(0001) TiW17S36 surface (space group No. 187) by r2SCAN+rVV10 => surface energy σ 0.20 J/m²
Y2RhAs2 (space group No. 194) by r2SCAN => volume per atom 21.9 Å³/atom
Mg3RuIr6ZnP6 (space group No. 166) by PBEsol => bulk modulus B 202 GPa
Ra2LaSbO6 (space group No. 225) by r2SCAN => bulk modulus B 128 GPa
(010) Ta2BSb surface (space group No. 63), slab: large by RPBE => ΔE_COOH* (RPBE) 0.43 eV, ΔE_HCOO* (RPBE) -0.13 eV, DFT-RPBE adsorption energy of COOH relative to that of HCOO 0.56 eV
(10-1) KGd(CO3)2 surface (space group No. 15) by r2SCAN (remark: perhaps lowered by a distortion) => surface energy σ 0.27 J/m²
(001) ScNiC2 surface (space group No. 129) by the study of adsorption in HSE06 (starting from r2SCAN's structures) => hydrogen adsorption energy calculated with the HSE06 hybrid functional -0.15 eV, HSE06 adsorption energy of CO -0.68 eV, HSE06 adsorption energy of H relative to that of CO 0.53 eV
MgInAsTe (space group R3m) by r2SCAN => bulk modulus B 46 GPa
K2YF5 (space group No. 63) by r2SCAN => volume per atom 22.0 Å³/atom; vs measured: K2YF5 (Pnma): volume 16.20 Å³/atom (293 K, diffraction)
scheelite-type HfSiO4 (space group I41/a) by r2SCAN => hole self-trapping energy 0.48 eV, self-trapped hole level depth 1.56 eV
Mg16TeSe12S3 (space group No. 194) by r2SCAN => G-modulus 37 GPa, Young's modulus of elasticity 94 GPa
ZrGa4 (space group Cmmm) by r2SCAN => density 7.15 g/cm3, energy relative to the most stable decomposition products 100 meV per atom, cohesive energy of the solid 3.73 eV per atom, N(EF) 0.42 per eV per atom
TcZn3In8Sn4P16 (space group No. 115) by r2SCAN => magnetic moment per atom 0.00 μB/atom
NiAs-type BaO by r2SCAN => density 6.02 g/cm3, energy relative to the most stable decomposition products 120 meV per atom, cohesive energy of the solid 5.08 eV per atom; vs measured: BaO (Fm-3m): density 5.992 g/cm³, cohesive energy 5.0837 eV per atom (0 K)
PoO2 (space group Pbca) by r2SCAN => magnetic moment per atom 0.00 μB/atom
GdVAs30Te16Se32 (space group Cm) by r2SCAN+rVV10 => G-modulus 19 GPa, Young's modulus of elasticity 46 GPa
La2SnO (space group C2/c) by HSEsol => density 6.25 g/cm3, energy relative to the most stable decomposition products 120 meV per atom
AgCuZnSiTe4 (space group No. 7) by HSE06 => volume per atom 28.5 Å³/atom
Ba3RuO5 (space group No. 123) by r2SCAN => G-modulus 54 GPa, Young's modulus of elasticity 140 GPa
Y3NiSb3 (space group No. 119) by r2SCAN => volume per atom 26.3 Å³/atom
GdGa15As16 (space group No. 217) by HSEsol => maximum magnetic moment on an individual atom 7.02 μB, magnetization 0.11 T
KLi2TaSi4O12 (space group No. 5) by HSE06 => calculated minimum direct band gap 6.51 eV
Ba2Mg2Zn2B3As4N3 (space group No. 150) by HSE06 => calculated minimum direct band gap 1.53 eV, calculated band gap in the presence of spin-orbit coupling 1.42 eV
ScOI (space group No. 12) by HSE06 => calculated bandgap 3.09 eV